Simulation summary

[DFT (PBE)] ScInAlGaO6 (R3), 2 + 2 superlattice: crystal density = 5.421 g/cm³, mean nearest-neighbour distance = 1.965 Å, length of lattice vector a = 5.218 Å, c-axis lattice parameter = 27.47 Å, mean separation ⟨d⟩ between indium and its 6 closest neighbors = 2.201 Å, mean separation ⟨d⟩ between scandium and its 6 closest neighbors = 2.145 Å
[DFT (PBE)] NaLiAl2S4 (P3m1), 3 + 3 superlattice: E_form = -1.05 eV atom⁻¹
[DFT-LDA] tetragonal Al2SbAs (P-4m2), superlattice, 1/1 stacking: volume per atom = 25.2 Å3/atom
[HSE06@PBE] gallium(II) sulfide, atomically thin sheet, 180°-twisted bilayer, S-on-S stacking: theoretical direct band gap = 3.309 eV
[r2SCAN+D3(BJ)] Zn2TeSe (P3m1): average electron effective mass = 0.13 m₀
[DFT (r2SCAN)] hexagonal Nb2CN (P-6m2), superlattice, 2/2 stacking: N(E) within ~0.4 eV of EF = 0.471 states/eV per atom
[HSE06@PBE] MoSTe (P63mc): theoretical VBM–CBM gap = 0.73 eV
[HSE03] Sb2SSeTe, atomically thin sheet, parallel bilayer, Te-on-Se stacking: theoretical direct band gap = 0.552 eV
[DFT (PBE)] CuPd (P4/nmm), 2 + 2 superlattice: (ρλ)_c = 11.88 10⁻¹⁶ Ω m²
[DFT (PBEsol)] SbAlNAs (P3m1): volume per atom = 20.1 Å3/atom
[DFT-LDA] InGaO3 II: length of lattice vector a = 3.300 Å, c-axis lattice parameter = 11.95 Å, crystal density = 6.854 g/cm³, mean nearest-neighbour distance = 1.974 Å, mean separation ⟨d⟩ between indium and its 6 closest neighbors = 2.172 Å [lab value: a = 3.31, c = 12.039 Å (database record of J. Inorg. Nucl. Chem. 30)]
[DFT (PBE)] rhombohedral Li2TaNbO6 (R3), superlattice, 2/2 stacking: mh* (harmonic average over directions) = 3.022 m₀